| formula | symmetry | case | method | remark | result | measured |
|---|---|---|---|---|---|---|
| FeCl2 (iron dichloride) | C2/m | uniaxial strain ε = +1.5% along [010] | rev-vdW-DF2 | not the ground state | volume 21 Å³/atom | unstrained FeCl2 (R-3m): volume 21.91 Å³/atom (diffraction) |
| Mg2AsTe2 | P63/mmc | - | PBEsol | - | volume 25 Å³/atom | - |
| AgLi3F4 | R-3m | - | r2SCAN | - | theoretical smallest direct gap 2.949 eV | - |
| tetragonal barium dioxide | - | +2% uniaxial deformation along [100], cell otherwise fixed | GLLB-SC | doubtful | hole mass (harmonic mean over directions) 3.081 m_e | - |
| HgSbSeS2 | - | sheet, both in-plane lattice constants changed by +1.6% | HSE06@PBE | - | theoretical smallest direct gap 1.990 eV | - |
| Zr2CN | Pmmn | - | SCAN | - | density of states within about 0.4 eV of the Fermi level 0.216 states/eV per atom | - |
| CuAu-I ordered GaInAs2 | P-4m2 | - | AM05 | - | volume 26 Å³/atom | - |
| Ni3PdCo2Fe2 | Pmm2 | shear strain of +1.5% between the [100] and [010] directions | PBE | - | net moment 1.4 μB/atom | - |
| GaCoHf | P-62m | - | optB88-vdW | - | volume 15 Å³/atom | - |
| AlAgLi2 | F-43m | - | PBEsol | - | lattice constant a 6.227 Å; density 4.091 g/cm³; mean distance to the nearest neighbour 2.696 Å | a = 6.35 Å (diffraction) |
| PdPtSi2 | P2_1/m | - | PBEsol | - | theoretical band gap 0.0 eV | - |
| PtHfSi | Pnma | - | SevenNet-l3i5 (machine-learned potential) | - | volume 16 Å³/atom | volume 15.91 Å³/atom (diffraction) |